Calculated properties

SevenNet-l3i5 (machine-learned potential) run on cubic SrVO3 (space group Pm-3m), at 12 GPa finished: G_VRH = 54.55 GPa, VRH-averaged elastic modulus E = 152.9 GPa, second-order elastic constant C11 = 297.2 GPa, second-order elastic constant C12 = 240.1 GPa, second-order elastic constant C44 = 84.01 GPa, polycrystalline Poisson's ratio ν (Hill average) = 0.402 [observed: SrVO3 (Pm-3m) at ambient pressure: shear modulus = 90 GPa, Young's modulus = 224 GPa]
PET-OMAD-S (machine-learned potential) run on tetragonal Ru₃TaTi₂ (space group P4/mmm) finished: min. optical phonon freq. at Γ (imag. as negative) = 93.57 1/cm
GGA-PBEsol run on Pt2Mo-type VNi2 (space group Immm), -2% uniaxial strain along [100] finished: electronic density of states near the Fermi level (within about 0.2 eV) = 0.811 states/eV per atom, ⟨vF⟩ = 3.706 10⁵ m/s, strain-induced change in total energy = 3.351 meV/atom, uniaxial stress (tension positive) = -5.210 GPa
r²SCAN run on L12 Pt₃Ti (space group Pm3̄m), under biaxial strain of +1.2% in the (001) plane finished: min. optical phonon freq. at Γ (imag. as negative) = 91.90 1/cm
TPSS run on tetragonal ordered Mg₀.₅Zn₀.₅O (space group P4/mmm) finished: calculated electronic band gap = 2.05 eV [observed: Mg0.5Zn0.5O (alloy): band gap = 4.5 eV (film)]
GGA-PBEsol run on orthorhombic MoW₂O₉ (space group Cmmm), under biaxial strain of +1.6% in the (001) plane finished: calculated min. direct gap = 0.889 eV
GGA-PBE run on tetragonal AgNaO (space group I4/mmm), under uniaxial strain of +2% in the [001] direction, other dimensions fixed finished: strain-induced change in total energy = 1.224 meV/atom, uniaxial stress (tension positive) = 1.246 GPa
r²SCAN run on orthorhombic Zr₂PbBaO₆ (space group Pmm2), under uniaxial strain of +3% in the [001] direction finished: calculated min. direct gap = 4.307 eV
GGA-PBE run on tetragonal WGeSi (space group I4mm), under biaxial strain of -1.5% in the (001) plane finished: average volume per atom = 14.2 Å^3/atom
GLLB-SC run on cubic TiZrSr₂O₆ (space group Fm3̄m) (remark: doubtful) finished: hole conductivity effective mass (directional harmonic mean) = 2.387 mₑ
GGA-PBE run on tetragonal ordered W₀.₇₅Mo₀.₂₅O₃ (space group P4), under biaxial strain of +2% in the (001) plane, other dimensions fixed (remark: doubtful: the gap is so narrow that the bands may be crossed or inverted) finished: calculated electronic band gap = 0.11 eV
RPBE run on hexagonal TiGe (space group P6₃/mmc) finished: electronic density of states near the Fermi level (within about 0.2 eV) = 0.299 states/eV per atom